Computed values

- NaO [Cmce, #64]: WC hole mass (harmonic mean over directions) 2.889 m_e
- FeNi7B4 [Cmm2, #35], under +1.5% shear between [001] and [010]: DFT-HSE06 density of states within about 0.4 eV of the Fermi level 0.238 states/eV per atom, spin polarisation near the Fermi level -11.50 %, largest spin moment on one atom 3.030 μB
- MnFeGe2 [P4/mmm, #123], biaxially strained by -1.5% in the (100) plane: DFT (LDA) density of states within about 0.2 eV of the Fermi level 0.825 states/eV per atom, mean Fermi velocity 2.911 10⁵ m/s, spin polarisation near the Fermi level -21.80 %, largest spin moment on one atom 0.527 μB
- NbAu [P4/mmm, #123]: DFT-PBEsol (remark: without LO-TO splitting) top optical phonon 188 cm-1
- YSc3Pd8Cu4 [Immm, #71], under uniaxial strain of -0.75% in the [001] direction: DFT-PBEsol volume 15.2 Å³/atom
- Li3MgAl4 [P-4m2, #115]: PET-OMAD-S (machine-learned potential) lowest optical phonon at the zone centre (negative if imaginary) 162.8 cm⁻¹
- V3Se2Te4 [P-6m2, #187]: rVV10 volume 25.4 Å³/atom
- MgLiP [P4/nmm]: RPA@r2SCAN energy of formation -0.82 eV/atom
- Ti4AuC2As [P-6m2, #187], under uniaxial strain of +3% in the [11-20] direction: DFT-r2SCAN volume 13.8 Å³/atom
- C8H20AuF6N4P [C2/m]: rVV10 volume 9.1 Å³/atom; vs experiment: volume 9.40 Å³/atom (90 K, diffraction)
- Al4As3Sb [I212121, #24]: DFT-r2SCAN hole mass (harmonic mean over directions) 0.253 m_e, median energy of the optical transitions 4.569 eV, energy relative to the P-4m2 order -3.394 meV/atom
- ZrV2Te4 [Cm, #8]: DFT-PBEsol volume 23.9 Å³/atom
- Ba3FeSn2O9 [P-3m1, #164], at p = 10 GPa: AM05 theoretical band gap 0.00 eV
- Mn3Sn [P63/mmc, #194]: SCAN+rVV10 density of states within about 0.2 eV of the Fermi level 0.764 states/eV per atom, spin polarisation near the Fermi level -3.79 %, largest spin moment on one atom 1.907 μB; vs experiment: ordered moment 3 μB (for Mn, by neutron diffraction)
- CaPdSn [P21/c, #14]: DFT-HSE06 volume 24.4 Å³/atom
- Co3Pt [I4/mmm, #139], under uniaxial strain of -3% in the [001] direction: MACE-MPA-0 (machine-learned potential) volume 12.2 Å³/atom
- BeZnSnGeP4 [C2, #5]: DFT-PBEsol (remark: doubtful: it relaxed to a cell whose proportions differ from the given one's by over 8%) volume 19.7 Å³/atom
- Fe3Mn2Pt4Ni3 [P2/m]: PET-OMat-S (machine-learned potential) (remark: not the ground state) lowest optical phonon at the zone centre (negative if imaginary) 66.06 cm⁻¹
- Au7Pd2In2 [Immm, #71]: SCAN+rVV10 (remark: doubtful: it includes the strain energy of another functional's geometry) energy of formation -0.22 eV/atom
- HfTiNi2Si2 [R3m]: MACE-MPA-0+D3(BJ) (machine-learned potential) (remark: without LO-TO splitting) top optical phonon 359 cm-1
- HfZrTi2Mn2Ru2 [P-4m2]: WC (remark: doubtful) spin polarisation near the Fermi level -27.89 %
- Zr4HfCrN6 [C2/m, #12]: MACE-MPA-0 (machine-learned potential) shear modulus (Hill average) 82.66 GPa, Young's modulus (Hill average) 212.1 GPa, Poisson's ratio (Hill average) 0.283, longitudinal speed of sound in a polycrystal 6.127 km/s, transverse speed of sound in a polycrystal 3.370 km/s, elastic Debye temperature 476.6 K
- C8H10N2Se6 [P1, #1]: M11 (remark: doubtful) theoretical smallest direct gap 3.984 eV
- Au8Ge [I4/mmm]: DFT-r2SCAN elastic constant C44 19.58 GPa, Poisson's ratio (Hill average) 0.468
- NaBeAs [P63/mmc, #194], biaxially strained by -2% in the (10-10) plane: DFT-HSE06 theoretical smallest direct gap 2.255 eV
- In3Al4AsBi6 [R3m, #160]: GAM (remark: doubtful: it includes the strain energy of another functional's geometry) energy of formation 0.43 eV/atom
- MgTiZn [P4/nmm]: PET-OMat-S (machine-learned potential) energy of formation -0.11 eV/atom
- TiNiAl6 [C2/m], C2/m order with 83% unlike pairs: MACE-MPA-0 (machine-learned potential) energy of formation -0.28 eV/atom
- AgBC4N4 [P-43m, #215], at p = 6 GPa: DFT-r2SCAN (remark: doubtful) hole mass (harmonic mean over directions) 3.192 m_e
- YScTaNbO8 [P2, #3], under uniaxial strain of +2% in the [100] direction: MACE-MPA-0 (machine-learned potential) energy relative to the unstrained cell 2.397 meV/atom, uniaxial stress, positive in tension 3.148 GPa
- CsGaCl3 [Fm-3m, #225]: DFT-PBEsol bulk modulus 25 GPa
- CuAgIrBr6 [R3, #146], biaxially strained by +2.4% in the (0001) plane: DFT (LDA) density of states within about 0.2 eV of the Fermi level 1.043 states/eV per atom